* LiPd (space group P6̄m2, No. 187): DFT-PBEsol V/N 13.7 A^3/atom [experiment: volume = 13.76 Å³/atom (diffraction)]
* ordered Ga₀.₅Al₀.₅P₀.₇₅As₀.₂₅ (space group Pm, No. 6), +3.6% uniaxial strain along [100], other dimensions held: DFT-PBEsol harmonic mean of the directional hole effective masses 0.207 m_0, energy difference ΔE with respect to the unstrained lattice 12.10 meV atom⁻¹, uniaxial normal stress (compression negative) 5.144 GPa
* WGeSi₂O₈ (space group Pm, No. 6): WC computed band-gap energy 0.00 eV
* CSi3 (space group P3m1), +3.6% shear strain between [0001] and [1-100]: DFT-PBEsol average nearest-neighbor distance 2.018 Å, minimum first-shell distance around C 1.913 Å, longest C–neighbour distance in the first coordination sphere 2.020 Å
* AuAg12In3 (space group Pmmm), +1.6% uniaxial strain along [010], other dimensions held: DFT (LDA) computed band-gap energy 0.00 eV
* MgMn6Sn6 (space group P6/mmm), spins ferromagnetic: DFT-r2SCAN (remark: doubtful) V/N 19.2 A^3/atom
* Mg7ZnSe8 (space group Cmmm): DFT-r2SCAN (remark: without LO-TO splitting) top zone-centre optical mode 326 cm^-1
* ordered AgTa₀.₅Nb₀.₅O₃ (space group R3, No. 146): DFT-PBE V/N 12.5 A^3/atom
* LiIn (space group Pm3̄m, No. 221): DFT-r2SCAN (remark: doubtful) density of electronic states g(E) within roughly 0.2 eV on either side of the Fermi level 0.281 states/eV per atom
* MnFeGe (space group P6₃/mmc, No. 194): MACE-MPA-0 (machine-learned potential) formation enthalpy -0.10 eV/atom
* KCd₄P₃ (space group R3̄m, No. 166), +1.5% biaxial strain in the (0001) plane: HSEsol computed band-gap energy 0.35 eV
* ordered Mg₀.₇₅Zn₀.₂₅O (space group C2/m, No. 12): DFT-PBEsol G_VRH 108.0 GPa, Young's modulus (Voigt–Reuss–Hill average) 266.5 GPa